DFT results

Within evGW0@r2SCAN, orthorhombic LaO3Sc (uniaxially strained by +2.4% along [010]) is found to have a calculated bandgap energy of 7.0 eV. Experimentally, unstrained LaO3Sc (Pnma) has a band gap of 6.0 eV (onset of optical conductivity).
LiZr5 (space group P4/mmm) was studied in DFT (LDA), where its calculated bandgap energy equals 0.0 eV.
Within hybrid DFT (HSE06), pyrite-type N2Si (uniaxially strained by +0.5% along [110]) is found to have a calculated bandgap energy of 6.7 eV.
ReInAl2 (space group I4/mmm) (on the lattice of MnInAl2) was studied in DFT (PBEsol), where its calculated bandgap energy equals 0.0 eV.
Within GW (G0W0@r2SCAN), AuLaO2 (space group R-3m) is found to have a calculated bandgap energy of 3.6 eV.
CSi5 (space group Cmc2_1) was studied in HSEsol, where its calculated bandgap energy equals 0.0 eV.
LaCuAl2Ga (space group I4mm) (-3% biaxial strain in the (001) plane) was studied in hybrid DFT (HSE06), where its calculated bandgap energy equals 0.0 eV.
Within HSEsol, BaAuSn (space group P63/mmc) (+1.5% biaxial strain in the (11-20) plane) is found to have a calculated bandgap energy of 0.0 eV.
InPb (space group P4/mmm) (on the lattice of InSn) was studied in HISS, where its calculated bandgap energy equals 0.0 eV. Experiment gives unstrained InPb (phase not stated) a band gap of 0 eV (a metal, no gap).
S3Se3TiZr2 (space group P3m1) (in the HfZr2S3Se3 lattice) was studied in HSEsol, where its calculated bandgap energy equals 1.1 eV.
Au2NiPdSn8 (space group I4/mmm) was studied in hybrid DFT (HSE06), where its calculated bandgap energy equals 0.0 eV.
CuNi2Sn (space group P4/mmm) was studied in MS2, where its calculated bandgap energy equals 0.0 eV.
tellurobismuthite (Bi2Te3) (uniaxially strained by -2.4% along [1-100]) was studied in HISS, where its calculated bandgap energy equals 1.0 eV. In experiments on unstrained Bi2Te3 (tetradymite-type, R-3m), the band gap is 0.13 eV (300 K).
AgInSnTe3Se (space group P1) was studied in DFT (r2SCAN), where its calculated bandgap energy equals 0.9 eV.
InAlS2 (space group C2/c) was studied in hybrid DFT (HSE06), where its calculated bandgap energy equals 1.4 eV.
AgGaAl5 (space group P4/mmm) was studied in DFT (LDA), where its calculated bandgap energy equals 0.0 eV.
Al6Mg2Zn (space group C2/m) was studied in DFT (r2SCAN), where its calculated bandgap energy equals 0.0 eV.
Within hybrid DFT (HSE06), Ba2GeSe4 (space group Ama2) (-0.8% (001) biaxial strain) is found to have a calculated bandgap energy of 2.8 eV.
Al2CuPdSc2 (space group C2/m) was studied in HISS, where its calculated bandgap energy equals 0.0 eV.
Within hybrid DFT (HSE06), Ag2AuO4TiTl (space group P-42m) is found to have a calculated bandgap energy of 1.5 eV.
Within HSE12, PtTe2 (space group Pa-3) is found to have a calculated bandgap energy of 0.0 eV. In the lab, PtTe2 (layered 1T, P-3m1) shows a band gap of 0.5 eV (monolayer, scanning tunneling spectroscopy).
Within rMS-RPBEl, GeLa3Te2 (space group P-3m1) is found to have a calculated bandgap energy of 0.0 eV.
Within DD-r2SCANH, LiO (space group C2/m) (at 1.5 GPa) is found to have a calculated bandgap energy of 7.1 eV. Experimentally, LiO (P63/mmc) at ambient pressure has an optical gap of 3.0 eV (powder, 295 K, UV/Vis diffuse reflectance).
Within r2SCANh, CaO2 (space group C2/c) is found to have a calculated bandgap energy of 4.7 eV.
Within SCAN, Bi2K2Pb (space group Ibam) is found to have a calculated bandgap energy of 0.0 eV.
In3Pd2 (space group P-3m1) (-2.4% (0001) biaxial strain) was studied in SCAN, where its calculated bandgap energy equals 0.0 eV.
Br5In2K3 (space group I4/mmm) was studied in hybrid DFT (HSE06), where its calculated bandgap energy equals 2.4 eV.
Br3Cs2FH2 (space group Fmm2) was studied in evGW0@r2SCAN, where its calculated bandgap energy equals 7.1 eV.
AgAu2InSb2 (space group P-4m2) was studied in DFT (r2SCAN), where its calculated bandgap energy equals 0.0 eV.
O3Sr2Zn (space group Pnma) (-1% (100) biaxial strain) was studied in DFT (PBEsol), where its calculated bandgap energy equals 2.8 eV.
Cu4NbZn (space group F-43m) was studied in hybrid DFT (HSE06), where its calculated bandgap energy equals 0.0 eV.
Within DD-r2SCANH, gamma-GaSe (space group R3m) is found to have a calculated bandgap energy of 2.2 eV. Experimentally, it has a band gap of 2.1 eV (Photoluminescence).